DFT results

| Compound | Space group | System | Method | Remark | Computed band gap [eV] | expt. |
|---|---|---|---|---|---|---|
| La3Fe2O3P2 | I4/mmm | +4.5% shear deformation between [100] and [001] | WC | - | 0.0 | - |
| C14 Nb2Co3Si | - | - | DFT-HSE06 | - | 0.0 | - |
| Cs2HfF4I2 | I4/mmm | - | DD-RSH-CAM | - | 7.6 | - |
| trigonal selenium | P3121 | - | mBJ | doubtful: the result may owe much to the strain of another method's geometry | 1.8 | band gap 1.8 eV (hexagonal selenium, quoted experimental value) |